DFT results

HSE predicts that Ba3Ge4Te (Pnma) has a theoretical E_g^dir of 1.73 eV and a theoretical band gap with SOC of 1.59 eV.
HSE predicts that cubic Sn12Ge4Si (Fd-3m) has a theoretical E_g^dir of 0.68 eV and a theoretical band gap with SOC of 0.68 eV.
HSE gives triclinic W2Cs2O7 (P-1) a theoretical E_g^dir of 6.13 eV.
HSE gives trigonal Cu2ThP2 (P-3m1) a theoretical E_g^dir of 0.96 eV and a theoretical band gap with SOC of 0.32 eV.
HSE gives pyrochlore Mn2Y2O7 a theoretical E_g^dir of 2.78 eV, a density ρ of 5.52 g cm⁻³ and an energy above the lowest-energy combination of other phases of -21 meV per atom.
r2SCANh gives triclinic Ta2NiMg3Bi2La2Sr4Sb2O24 (P-1) a theoretical E_g^dir of 4.65 eV, a density ρ of 7.14 g cm⁻³ and an energy above the lowest-energy combination of other phases of 18 meV per atom.
HSE predicts that sulvanite-type TaCu3Te4 has a theoretical E_g^dir of 2.28 eV and a theoretical band gap with SOC of 1.66 eV.
r2SCAN+rVV10 gives triclinic C2SF6 (P-1) a theoretical E_g^dir of 5.14 eV.
HSE predicts that tetragonal TiULu2O8 (I-4) has a theoretical E_g^dir of 3.85 eV, a density ρ of 8.86 g cm⁻³ and an energy above the lowest-energy combination of other phases of 37 meV per atom.
HSEsol gives monoclinic ordered Hf0.5Ti0.5O2 (P2/c) a theoretical E_g^dir of 5.14 eV, a density ρ of 7.89 g cm⁻³ and an energy above the lowest-energy combination of other phases of 13 meV per atom. Experiment gives Hf0.5Ti0.5O2 (Pbcn) a density of 7.21 g/cm³.
HSE predicts that tetragonal NbPaLu2O8 (I-4) has a theoretical E_g^dir of 5.22 eV, a density ρ of 8.95 g cm⁻³ and an energy above the lowest-energy combination of other phases of 40 meV per atom.
HSE gives Be5TiN4 (Pbcm) a theoretical E_g^dir of 1.69 eV.
r²SCAN predicts that monoclinic Ti7Zr5O24 (Pc) has a theoretical E_g^dir of 3.58 eV.
HSE gives monoclinic Hf2YO5Cl (P21/c) a theoretical E_g^dir of 5.59 eV.
HSE gives MgBe2(PO4)2 (R3) a theoretical E_g^dir of 7.65 eV, a density ρ of 2.75 g cm⁻³ and an energy above the lowest-energy combination of other phases of 32 meV per atom.
r2SCANh predicts that NiHfW3O12 (R-3) has a theoretical E_g^dir of 4.63 eV, a density ρ of 5.22 g cm⁻³ and an energy above the lowest-energy combination of other phases of 43 meV per atom.
HSE gives orthorhombic InAuO2 (Cmcm) a theoretical E_g^dir of 1.05 eV and a theoretical band gap with SOC of 0.84 eV.
HSE predicts that orthorhombic La2SiO4Te (Pbcm) has a theoretical E_g^dir of 3.12 eV and a theoretical band gap with SOC of 3.04 eV.
HSE gives hexagonal Ti3Ac4O12 (P63) a theoretical E_g^dir of 4.53 eV and a theoretical band gap with SOC of 4.45 eV.
HSE predicts that Mg2Nb5Ir5Zn3Sb2 (Imm2) has a theoretical E_g^dir of 0.75 eV and a theoretical band gap with SOC of 0.66 eV.
HSE predicts that tetragonal Cs2N3I (P4/mbm) has a theoretical E_g^dir of 5.36 eV.
HSE gives monoclinic Ca2LiIBr2ClF (P21/m) a theoretical E_g^dir of 4.44 eV.
HSE predicts that monoclinic GdCsF4 (P21/m) has a theoretical E_g^dir of 8.73 eV.
HSE gives orthorhombic ZrO2 (Pca21) a theoretical E_g^dir of 5.64 eV. As measured, ZrO2 (monoclinic, P21/c) has a smallest direct gap of 5.3 eV (electron energy loss spectroscopy).